| compound | space group | case | method | result | experiment |
|---|---|---|---|---|---|
| scheelite SrWO4 | - | - | G₀W₀@r2SCAN | bandgap calculated with G0W0 7.06 eV | - |
| tetragonal Li2ZnSiS4 | I-4 | - | r2SCAN+rVV10 | formation energy from the elements -1.17 eV per atom | - |
| Ni-diopside (CaNiSi2O6) | - | - | r²SCAN | bulk modulus B0 126 GPa | bulk modulus 124 GPa (single crystal, single-crystal X-ray P-V data to 7.76 GPa) |
| cubic LiPd2Sn | Fm-3m | - | r2SCAN, with independent particles | optical constant k of the film at 193 nm 1.28; Re(ñ) of the film at 193 nm 1.48 | - |
| IrSbTe | P213 | - | r2SCAN+D4, without spin-orbit coupling, averaged at 300 K | average hole effective mass 0.32 m₀ | - |
| calcite-type AlBO3 | - | - | the RPA on the bulk modulus (on r2SCAN's orbitals) | B_RPA 220 GPa | bulk modulus 207.2 GPa (synchrotron powder XRD in a diamond anvil cell at room temperature) |
| hexagonal Hf6NiSb2 | P-62m | - | r²SCAN | formation energy from the elements -0.56 eV per atom | - |
| SrBi2Se4 | R-3m | - | rev-vdW-DF2 | average volume per atom 29.5 A^3/atom | - |
| orthorhombic ZrTi2O | Cmmm | (021) slab | r²SCAN | work function φ 3.71 eV | - |
| tetragonal RbNi4As3 | P4/mmm | - | GGA-PBEsol | formation energy from the elements -0.33 eV per atom | - |
| tetragonal Sc6Sb5Te | P4/mmm | - | r²SCAN | shear modulus G 42 GPa; tensile modulus 105 GPa | - |
| B20 FeGe | - | - | GGA-PBEsol | shear modulus G 96 GPa; tensile modulus 246 GPa | - |